Computed values

crystal  space group  case  functional  result  experiment
KMn3CuP3  Pmmn  -  r²SCAN  largest local moment 3.68 μ_B; magnetisation μ0M 0.00 T; unsigned degree of spin polarisation at EF 0.0 %; energy of the lowest non-ferromagnetic order relative to the ferromagnetic state -391 meV per magnetic atom  -
SrCu2O4  Fmmm  no spin  r²SCAN  calculated Eg^dir 1.27 eV  -
BaCuSeF  P4/nmm  -  HSE  calculated Eg^dir 2.61 eV; volumetric mass density 6.00 g/cm^3; energy relative to competing phases -22 meV/atom  band gap 3.0 eV (optical measurement)
MnPtI6  R-3  -  r2SCAN+U+rVV10  magnetic moment 0.0 Bohr magnetons per atom  -
Na4SiSe4  I-42m  -  r²SCAN  volumetric mass density 2.89 g/cm^3; cohesion energy 3.17 eV per atom  -
MgSiH2F8  P-1  orbitals: F H Mg Si  r2SCAN+rVV10  Si p-orbital character of the CBM in the freestanding monolayer 0.0 %  -
Mg5Pt2Sn  R-3m  -  r²SCAN  volumetric mass density 7.14 g/cm^3; cohesion energy 3.39 eV per atom; total density of states (TDOS) at EF 0.30 per eV per atom  -
antiperovskite Ca3SbN  -  -  diffusion Monte Carlo on cohesion (with LDA's fixed nodes)  cohesive energy E_coh from diffusion quantum Monte Carlo 3.78 eV per atom  -
SrMnN2  I-42d  -  r²SCAN  volumetric mass density 5.01 g/cm^3; energy relative to competing phases 134 meV/atom; cohesion energy 4.36 eV per atom; total density of states (TDOS) at EF 0.16 per eV per atom  -
orthorhombic potassium borofluoride  -  -  r²SCAN  formation energy -3.3 eV per atom  formation enthalpy -1887 kJ/mol (single crystal, 298 K, reaction calorimetry)
KBiZn2Te4  P-3m1  -  HSE  mean atomic volume 33 A^3/atom  -
(SCl3)(ICl4)  Cm  -  r2SCAN+D4  magnetic moment 0.0 Bohr magnetons per atom  -
TlVHBr2  Amm2  -  r2SCAN+U+rVV10  volumetric mass density 5.48 g/cm^3; energy relative to competing phases 93 meV/atom  -
Tl2PtS2  Pnma  -  r2SCAN+rVV10  mean atomic volume 24 A^3/atom  -
ScTaN2  P63/mmc  -  HSE  calculated Eg^dir 0.33 eV  -
Na2ZrSe3  C2/m  -  r2SCAN+rVV10  volumetric mass density 4.40 g/cm^3; energy relative to competing phases -81 meV/atom; cohesion energy 4.27 eV per atom  -
GdIr2  P63/mmc  -  GGA-PBE  mean atomic volume 18 A^3/atom  GdIr2 (Fd-3m): volume 17.93 Å³/atom (diffraction)
PbPtCl6  R-3m  -  HSE  calculated Eg^dir 2.70 eV  -
AgTcF7  P-1  -  r2SCAN+rVV10  volumetric mass density 4.49 g/cm^3; cohesion energy 3.74 eV per atom  -
VO (vanadium(II) oxide)  P-6m2  -  r2SCAN+U  largest local moment 2.14 μ_B; magnetisation μ0M 0.00 T; energy of the lowest non-ferromagnetic order relative to the ferromagnetic state -425 meV per magnetic atom  -
TaO2I  Cmcm  -  r²SCAN  calculated Eg^dir 1.28 eV  -
MgBeF4  Cmcm  -  r2SCAN0  magnetic moment 0.0 Bohr magnetons per atom  -
CaCu5-type LaCo5  P6/mmm  ion: H, by: interstitial  the learned potential PET-OMat (on structures that it relaxed and DFT didn't)  ML-potential diffusion barrier for interstitial H 0.34 eV; energy barrier for interstitial hydrogen migration in three dimensions from a machine-learned interatomic potential 0.41 eV  -
La2Al3I12Br3  C2  -  r²SCAN  mean atomic volume 70 A^3/atom  -